{"compound": "tetragonal ZnAl", "space_group": "P4/mmm, no. 123", "method": "PBEsol", "volume [Å³ per atom]": 15.3}
{"compound": "Ca4Pt2Pd", "space_group": "R-3m", "method": "HSE06", "volume [Å³ per atom]": 24.5}
{"compound": "YMoN3", "space_group": "Ama2", "method": "r2SCAN", "volume [Å³ per atom]": 14.6}
{"compound": "tetragonal BaZnIn3", "space_group": "I4mm, no. 107", "method": "PET-OMat-S (machine-learned potential)", "volume [Å³ per atom]": 28.4}
{"compound": "rhombohedral Sc4HfAl2", "space_group": "R-3m, no. 166", "method": "r2SCAN", "volume [Å³ per atom]": 21.4}
{"compound": "tetragonal Y2ScIn2", "space_group": "P4/mbm, no. 127", "method": "PET-MAD-S 1.6 (machine-learned potential)", "volume [Å³ per atom]": 27.3}
{"compound": "LaY3Lu2N6", "space_group": "C2", "method": "PBEsol", "volume [Å³ per atom]": 14.5}
{"compound": "hexagonal FePt3", "space_group": "P63/mmc, no. 194", "expt.": "FePt3 (Pm-3m): volume 14.42 Å³/atom (diffraction)", "method": "PBEsol", "volume [Å³ per atom]": 14.4}
{"compound": "cubic MnCo2In", "space_group": "Fm-3m, no. 225", "method": "r2SCAN", "remark": "doubtful", "volume [Å³ per atom]": 13.6}
{"compound": "orthorhombic Pd5AuInBi", "space_group": "Immm, no. 71", "method": "r2SCAN", "volume [Å³ per atom]": 17.0}
{"compound": "orthorhombic EuI2 (europium(II) iodide)", "space_group": "Pnma, no. 62", "expt.": "volume 41.82 Å³/atom (293 K, diffraction)", "method": "r2SCAN", "volume [Å³ per atom]": 42.3}
{"compound": "orthorhombic Rh4Cu2Ag3", "space_group": "Immm, no. 71", "method": "LDA", "volume [Å³ per atom]": 13.8}
{"compound": "orthorhombic Cd4SSeTe2", "space_group": "Amm2, no. 38", "method": "Stillinger-Weber (force field)", "volume [Å³ per atom]": 29.9}
{"compound": "monoclinic InAl4AsSbP3", "space_group": "Cm, no. 8", "method": "PET-OMat-S (machine-learned potential)", "volume [Å³ per atom]": 24.1}
{"compound": "orthorhombic SrRuO3 (SRO)", "space_group": "Imma, no. 74", "expt.": "SrRuO3 (Pnma): volume 12.08 Å³/atom (diffraction)", "method": "r2SCAN", "volume [Å³ per atom]": 12.2}
{"compound": "monoclinic K4NaLiB2P4", "space_group": "Cm, no. 8", "method": "SOGGA", "volume [Å³ per atom]": 24.9}